Calculated properties

| formula | symmetry | system | measured | method | remark | V/N [A^3/atom] |
|---|---|---|---|---|---|---|
| AlGaO3 | R32 | - | - | DFT (LDA) | - | 9.0 |
| RuTiS4 | Cmmm, orthorhombic | at 10 GPa | - | DFT-PBEsol | - | 16.7 |
| NaTaS3 | Amm2 | - | - | PET-OMat-S (machine-learned potential) | - | 23.6 |
| tetragonal calcium titanate perovskite | - | - | volume 11.76 Å³/atom (298 K, diffraction) | DFT-PBEsol | - | 11.0 |
| Mn3SnN | R-3m, rhombohedral | - | - | MACE-MPA-0 (machine-learned potential) | doubtful | 12.5 |
| ordered Si0.5Sn0.5 | P6_3mc, hexagonal | - | - | DFT-PBEsol | - | 26.9 |
| vacancy-ordered double perovskite cesium hexachloroplumbate(IV) | - | +0.75% uniaxial strain along [111] | unstrained Cs2PbCl6 (Fm-3m): volume 31.38 Å³/atom (diffraction) | MACE-MPA-0 (machine-learned potential) | - | 36.6 |
| Rb2S3 (rubidium trisulfide) | Cmc2_1, orthorhombic | +1% biaxial strain in the (100) plane | unstrained Rb2S3 (Cmc21): volume 30.28 Å³/atom (diffraction) | DFT-PBE | - | 32.5 |
| D019 Ti3Ga | - | -0.75% uniaxial strain along [11-20] | unstrained Ti3Ga (P63/mmc): volume 16.54 Å³/atom (diffraction) | DFT-r2SCAN | - | 16.1 |
| ordered PbS0.6Te0.4 | R-3m, rhombohedral | -1.6% biaxial strain in the (0001) plane | - | MACE-MPA-0 (machine-learned potential) | - | 30.0 |
| Bi3Sb2Te5 | R-3m, rhombohedral | at 3 GPa | - | DFT-PBE | doubtful: it relaxed to a cell whose proportions differ from the given one's by over 8% | 31.6 |
| CdHgZnS3 | P3m1, trigonal | - | - | PBE+D3(BJ) | - | 23.7 |
| ordered PbSe0.5Te0.5 | P4mm, tetragonal | +1% uniaxial strain along [001] | - | DFT-r2SCAN | - | 33.0 |
| Y2Sc2InN5 | R3m | +0.5% biaxial strain in the (0001) plane | - | PET-OMat-S+D3(BJ) (machine-learned potential) | - | 12.8 |
| K3Sb (potassium antimonide) | P6_3/mmc, hexagonal | - | volume 42.02 Å³/atom (diffraction) | DFT-PBEsol | - | 41.5 |
| Sb3AsSe3 | R3m | +2.4% uniaxial strain along [1-100] | - | r2SCAN+rVV10 | - | 31.7 |